r2SCAN meta-GGA predicts that Pb3Sn2SSe4 (space group R3m) has a volume of 28 Å³/atom.

r2SCAN meta-GGA gives ζ-Fe2N-type W2C a density of states within about 0.4 eV of the Fermi level of 0.457 states/eV per atom.

HSE06 hybrid DFT gives a neutral O vacancy (next to 2 Sb) in Ba2ScSbO6 (space group P4/mmm) (40-atom cell) a computed widest gap near the Fermi level of 1.907 eV and a computed gap between filled and empty levels of 1.907 eV. Experiment gives undoped Ba2ScSbO6 (Fm-3m) a band gap of 4.2 eV (powder, diffuse reflectance).

GGA-PBEsol predicts that the (11-20) surface plane of PbTaSe2 (space group P-6m2, No. 187) (film 6.8 angstroms in thickness) has a computed band gap of 0.0 eV. In experiments on bulk PbTaSe2 (P-6m2), the band gap is 0 eV (a metal, no gap).